Compound; Space group; lab value; Method; Average volume per atom [Å^3/atom]
EuMgNi2Ge2; No. 164; -; r2SCAN; 17.4
AgAu2Zn2; No. 12; -; r2SCAN; 16.0
CuGaI2Br2; C2; -; r2SCAN+rVV10; 32.0
FeRh4CuAl2; P4/mmm; -; r2SCAN; 13.1
NbNi9Ge2; P4/mmm; -; r2SCAN; 11.4
ScZr2Mn9; No. 5; -; r2SCAN; 16.5
K2LiVAs2; No. 72; -; r2SCAN+rVV10; 24.5
Pd3Pb2Te2; No. 59; volume 23.04 Å³/atom (diffraction); r2SCAN; 24.5
ScMg2In; No. 38; -; r2SCAN; 22.3
Cs2HgCoCl6; Fm-3m; -; r2SCAN+U+rVV10; 26.8
NaSr3RhO6; No. 167; -; r2SCAN; 13.9
V3Ga4; No. 129; -; r2SCAN; 14.9